According to r2SCAN, ordered NaIn0.5Ga0.5Te2 (space group I-42m, tetragonal) has a volume of 36.1 Å³/atom. At the PBEsol+D3 level, ordered AgBr0.5I0.5 (space group P4/mmm, tetragonal) (lattice parameters set to Na2BrI values) shows a calculated energy gap of 0.56 eV. At the PET-OMat-S (machine-learned potential) level, ordered Hf0.5Ti0.5Te2 (space group Imma, orthorhombic) (remark: doubtful: it includes the strain energy of another functional's geometry) shows an energy relative to the P2/c phase of 28.71 meV/atom. According to HISS, MnFeAu4Ga2 (space group P4/mmm) has a net magnetization of 0.96 μB per atom. At the PBEsol+D3(BJ) level, SO3 (space group P21/c) (+3% biaxial strain in the (001) plane, other dimensions held) shows a calculated energy gap of 5.70 eV. At the PBEsol+SOC level, YFeB (space group P4/nmm) (+1% biaxial strain in the (001) plane) shows a net magnetization of 0.21 μB per atom. At the N12 level, WSn3S2Se6 (space group P3m1, trigonal) (remark: doubtful: it includes the strain energy of another functional's geometry) shows an E_f of -0.25 eV atom⁻¹. According to HSE06, HgSb2SeSCl2 (space group Cm, monoclinic) ((100) biaxial strain, ε = -2%) has a volume of 30.5 Å³/atom. At the MACE-MPA-0 (machine-learned potential) level, Ti3Al7 (space group C2/m, monoclinic) shows an E_f of -0.41 eV atom⁻¹. At the PBEsol level, In3GaP3Sb (space group Cm) (-1.5% uniaxial strain along [010]) shows a calculated energy gap of 0.00 eV. At the PET-OMAD-S (machine-learned potential) level, NaAgTa2N4 (space group P1, triclinic) shows an aggregate shear-wave velocity V_S of 2.052 km/s and a Debye temperature Θ_D from the average sound velocity of 279.7 K. According to r2SCAN, V5MnOs4 (space group P4/mmm, tetragonal) has an E_f of -0.28 eV atom⁻¹. At the r2SCAN level, NbWMo2Si2Ge6 (space group Imm2, orthorhombic) shows a lattice parameter a of 4.678 angstrom, a lattice parameter b of 9.355 angstrom, a lattice parameter c of 8.184 angstrom, a crystal density of 8.908 g cm⁻³ and a mean nearest-neighbour distance of 2.669 angstrom. At the r2SCAN+D3(BJ) level, TiNbZrS3Se3 (space group R3, rhombohedral) shows a density of states N(E) averaged over approximately E_F ± 0.2 eV of 0.475 states/eV per atom. According to TASK, CO2 (space group P42/mnm, tetragonal) has a calculated minimum direct band gap of 9.761 eV. According to HSE06, PbS (space group Pm-3m, cubic) has a volume of 23.8 Å³/atom. Experiment gives PbS (Fm-3m) a volume of 25.86 Å³/atom (120 K, diffraction). According to BEEF-vdW, VAu2 (space group Immm) (remark: not the ground state; doubtful: it relaxed to a cell whose proportions differ from the given one's by over 8%) has a volume of 17.4 Å³/atom. In experiments on VAu2 (Cmcm), the volume is 15.93 Å³/atom (diffraction). According to PET-MAD-S 1.6 (machine-learned potential), PtTl2F6 (space group P-3m1, trigonal) has a min. optical phonon freq. at Γ (imag. as negative) of 39.97 cm⁻¹. At the PBEsol level, AgCu6In (space group P-6m2) shows an E_f of 0.03 eV atom⁻¹. According to PET-OMAD-S (machine-learned potential), high-temperature BaSiO3 ((001) biaxial strain, ε = -1.2%) has a ΔE vs. the undeformed cell of 1.861 meV/atom and a half-trace of the in-plane stress tensor (compression negative) of -1.548 GPa. At the EAM (force field) level, B2 PtTi (space group Pm-3m, cubic) (at a pressure of 16 GPa) shows a second-order elastic constant C11 of 188.7 GPa, a second-order elastic constant C12 of 211.4 GPa and a second-order elastic constant C44 of 90.57 GPa. At the SCAN level, MgCuSTe (space group P4/mmm) (at 3 GPa) shows a volume of 18.9 Å³/atom. According to PBEsol, Sr4SbPBr2 (space group P21/m, monoclinic) has a volume of 33.4 Å³/atom. According to MACE-MPA-0 (machine-learned potential), Mn2SSe (space group I41/amd) (remark: not the ground state) has a Voigt–Reuss–Hill shear modulus of 29.93 GPa, a VRH Young's modulus of 75.57 GPa, a second-order elastic constant C11 of 101.2 GPa, a second-order elastic constant C12 of 25.88 GPa, a second-order elastic constant C13 of 26.99 GPa and a second-order elastic constant C33 of 116.3 GPa.